crystal, space group, experiment, method, result
Zn2SiO4-I, -, "density 4 g/cm³ (willemite, specific gravity)", r2SCAN, density 4.26 g/cc; formation energy with respect to competing phases -33 meV atom⁻¹; energy of cohesion 4.97 eV atom⁻¹
Sc4Ni7Si6, Im-3m, -, r2SCAN, average volume per atom 13.6 Å^3/atom
LuGeO3Cl, C2/m, -, r2SCAN, maximum directional lattice thermal conductivity at room temperature from the Boltzmann transport equation with r2SCAN 6.28 W/(m·K); relative increase in r²SCAN κ_lat at room temperature on removing phonon-isotope scattering 0.77 %
FeSb2O6, P42/mnm, -, HSE06, average volume per atom 11.4 Å^3/atom
BaLuAgSe3, Cmcm, -, HSE06, computed bandgap 2.05 eV
Gd2W2O9, P21/c, -, r2SCAN+U, computed Kane energy at the minimum direct band gap 0.47 eV; computed offset of the absorption edge above Eg 0.00 eV; birefringence at 589 nm 0.145; real refractive index (589 nm) 2.37
SrCd2O3, Cmcm, -, r2SCAN, enthalpy of formation -1.78 eV atom⁻¹
Cu2Ga2TeSe3, C2, -, r2SCAN+rVV10, magnetization M 0.00 μB per atom
Ca4S3, I-43d, -, r2SCAN+rVV10, average volume per atom 21.8 Å^3/atom
FePO4, Cmcm, FePO4 (P3121): volume 13.73 Å³/atom (diffraction), r2SCAN+U, average volume per atom 10.8 Å^3/atom
Sc4GeSe3, I4/mmm, -, r2SCAN, enthalpy of formation -1.66 eV atom⁻¹
SrAuGa, Imm2, -, "Ziman's formula (on r2SCAN's electron-phonon coupling, with PBEsol's spin-orbit correction)", "phonon-limited TCR at room temperature (r2SCAN, including any SOC correction) 0.345 % per K"
TiB, Cmcm, TiB (Pnma): linear thermal expansion coefficient 8.6 10⁻⁶/K, "r2SCAN, quasi-harmonic to first order", αV/3 at room temperature (r2SCAN) 5.9 ×10⁻⁶ K⁻¹; average linear thermal expansion coefficient from 300 to 1000 K calculated with r2SCAN 7.6 ×10⁻⁶ K⁻¹; average Grüneisen parameter at room temperature (r2SCAN) 1.33; (∂P/∂T)_V at room temperature (r2SCAN) 3.71 MPa/K
Rh2In5, P6_3/mmc, -, r2SCAN, "ωp,mid/ωp,max (principal values) 1; flat-surface solar absorptance 44 %; −ε1/ε2 at 1064 nm 0.00; optical reflectance for 1064 nm light 59 %; reflectance contrast between polarisations at 1064 nm 5 points"
Hf2SnP, P6_3/mmc, -, r2SCAN, average volume per atom 20.5 Å^3/atom
imiterite (Ag2HgS2), P2_1/c, -, r2SCAN+rVV10, modulus of rigidity 14 GPa; E 41 GPa